First-principles data

Calculations on rock-salt CdO (+0.75% (111) biaxial strain) with PBE+D3(BJ) (remark: without LO-TO splitting) yield a top optical phonon of 245 cm⁻¹. In the lab, unstrained CdO (rocksalt, Fm-3m) shows a highest zone-centre phonon of 262 cm⁻¹ (infrared measurements).

With MACE-MPA-0 (machine-learned potential), we obtain for calcite CaCO$_3$ an energy of formation of -2.46 eV per atom. In experiments on it, the formation enthalpy is -288.4 kcal/mol, or -2.501 eV/atom (298 K, from sum of reaction enthalpies).